Computed values

Experimentally, VC (Fm-3m) has a shear modulus of 157 GPa (298 K), a Young's modulus of 420 GPa and a Poisson's ratio of 0.22 (cubic). Calculations on rock-salt VC (space group Fm-3m) with GFN1-xTB (tight binding) yield a GH of 114.0 GPa, an E_VRH of 290.3 GPa, a c11 of 404.7 GPa, a c12 of 117.2 GPa, a c44 of 97.64 GPa and a Poisson's ratio νH in the Hill approximation of 0.273.
With PBE, we obtain for Pb₄S₂SeTe (space group I-4m2, #119) a computed E_gap of 0.2 eV.
Calculations on MnFe₂Pt (space group Pmm2, #25) (uniaxially strained by -3% along [010]) with revTPSS yield an electronic density of states near the Fermi level (within about 0.2 eV) of 0.798 states/eV per atom, a spin polarization ratio near the Fermi energy of -31.38 % and a largest local magnetic moment (spin contribution) of 3.380 Bohr magnetons.
With PET-MAD-S 1.6+D3(BJ) (machine-learned potential), we obtain for ZnSnO3 (space group R3m) (-1.2% biaxial strain in the (0001) plane) a minimum optical phonon frequency ω_min at the Γ point (imaginary modes negative) of 127.5 cm^-1.
Calculations on BaSrMg₄As₄ (space group P-3m1, #164) with PET-MAD-S 1.6 (machine-learned potential) yield a c44 of 39.75 GPa.
As measured, unstrained ZnSe (F-43m) has an electronic permittivity of 5.9 and a refractive index of 2.4 (mean value). With PBE, we obtain for ZnSe (biaxially strained by -0.5% in the (001) plane) (remark: doubtful) a mean clamped-ion dielectric constant of 7.466 and a polarization-averaged long-wavelength refractive index of 2.732.
With PBE, we obtain for RbAgSe (space group I4/mmm) an electron effective mass of 0.42 m0.
With PBEsol, we obtain for Ga₆AsN₅ (space group P31m, #157) (biaxially strained by -1.2% in the (0001) plane) a strain perpendicular to the (0001) plane of 0.582 %.
With LDA, we obtain for InGaSb₂ (space group P3m1, #156) (remark: without LO-TO splitting) a highest-frequency Γ mode without LO–TO splitting of 211 cm^-1.
With PBE, we obtain for a nanosheet of NbTe₂ a ΔHf of -0.4 eV atom⁻¹.
Calculations on K₂Li₂AsBr (space group R3m, #160) (at 2 GPa) with HSEsol yield a computed E_gap of 0.9 eV.
Calculations on WMoS₄ (space group C2/m, #12) with PBE+D3(BJ) yield a lattice parameter a of 24.84 Å, a lattice constant b of 3.153 Å, a c lattice constant of 5.461 Å, a mass density of 6.498 g/cm^3, an average nearest-neighbor distance ⟨dNN⟩ of 2.402 Å and a conventional-cell β of 102.7 °.
Calculations on RuCoAl (space group Cmcm) with PBEsol yield a volume per atom of 13 Å3/atom.
Calculations on PbSi₂CGe₂ (space group P3m1, #156) (at the lattice parameters of SnSi₂CGe₂) with PW91 yield an electronic density of states near the Fermi level (within about 0.2 eV) of 0.281 states/eV per atom.
With PBEsol, we obtain for RuCoNi2Si8 (space group P2/m) (-4.5% biaxial strain in the (001) plane) an electronic density of states near the Fermi level (within about 0.4 eV) of 0.289 states/eV per atom.
Experimentally, CuSbS2 (Pnma) has a volume of 20.69 Å³/atom (diffraction). With PET-OMat-S (machine-learned potential), we obtain for CuSbS₂ (space group Pnma, #62) a volume per atom of 21 Å3/atom.
Calculations on Cd₃ZnTe₂Se₂ (space group Cmm2, #35) (uniaxially strained by +1.5% along [010]) with PET-OMAD-S (machine-learned potential) yield a strain-induced change in total energy of 0.925 meV atom⁻¹ and a uniaxial stress σ (positive in tension) of 0.681 GPa.
With HSEsol, we obtain for Zn6S4SeTe (space group P3m1) a computed E_gap of 1.1 eV.
Calculations on RbInTe2 (space group I4/mcm) with GW (G0W0@PBE) yield a computed minimum direct energy gap of 2.281 eV.
Calculations on Co₆Cu (space group R-3m, #166) (biaxially strained by +1% in the (0001) plane) with PBEsol yield a volume per atom of 11 Å3/atom.
Calculations on Sr2TiSnO6 (space group I4/m) with PBE yield a ΔHf of -2.7 eV atom⁻¹.
In experiments on CsCl (Fm-3m), the refractive index is 1.534 (rock-salt, at 589 nm, high-temperature phase). In experiments on CsCl (Pm-3m), the electronic permittivity is 2.62 (optical frequencies). With r²SCAN+D4, we obtain for beta-CsCl a mean clamped-ion dielectric constant of 2.336, a polarization-averaged long-wavelength refractive index of 1.528 and an optical birefringence (extraordinary minus ordinary) of 0.000.
Calculations on TaNbP2 (space group Imm2) (-0.8% biaxial strain in the (001) plane) with PBE yield a lattice parameter a of 3.305 Å, a lattice constant b of 3.320 Å, a c lattice constant of 11.52 Å, a mass density of 8.823 g/cm^3, an average nearest-neighbor distance ⟨dNN⟩ of 2.532 Å and a shortest center-to-vertex distance in the P coordination polyhedron of 2.532 Å.
Calculations on ZrCd₂ (space group Fd-3m, #227) with LAK yield an electronic density of states near the Fermi level (within about 0.2 eV) of 1.159 states/eV per atom.
Calculations on Sc₂GaN₃ (space group Immm, #71) with PET-OMat-S (machine-learned potential) yield a minimum optical phonon frequency ω_min at the Γ point (imaginary modes negative) of 54.87 cm^-1.
With PBEsol, we obtain for Cd₅Ga₃ (space group Pmmm, #47) (at the lattice parameters of In₅Ga₃) an electronic density of states near the Fermi level (within about 0.2 eV) of 0.397 states/eV per atom.
With PET-MAD-S 1.6 (machine-learned potential), we obtain for AuSbAsBr (space group R3m, #160) a c11 of 38.65 GPa, a c12 of 21.18 GPa, a c13 of 13.64 GPa, a c33 of 35.89 GPa and a c44 of -0.82 GPa.
Experiment gives Co (Fm-3m) a volume of 11.17 Å³/atom (diffraction). With PBE, we obtain for fcc Co (remark: doubtful) a volume per atom of 10 Å3/atom.
With PET-OMAD-S (machine-learned potential), we obtain for Sc₂Ge₂Te₅ (space group P-3m1, #164) (ordered P-3m1 structure with 14% unlike-atom pairs) (remark: doubtful: it includes the strain energy of another functional's geometry) a ΔHf of -0.7 eV atom⁻¹.
Calculations on SnGe₂Si₃N₈ (space group C2, #5) with SevenNet-l3i5 (machine-learned potential) yield a ΔHf of -0.4 eV atom⁻¹.
Calculations on HfZrTi₂O₈ (space group Pmmm, #47) with PBE yield a longest O–neighbour distance in the first coordination sphere of 2.126 Å.
Calculations on LiAsF₆ (space group R-3, #148) with PBE0@PBE yield a computed E_gap of 8.4 eV.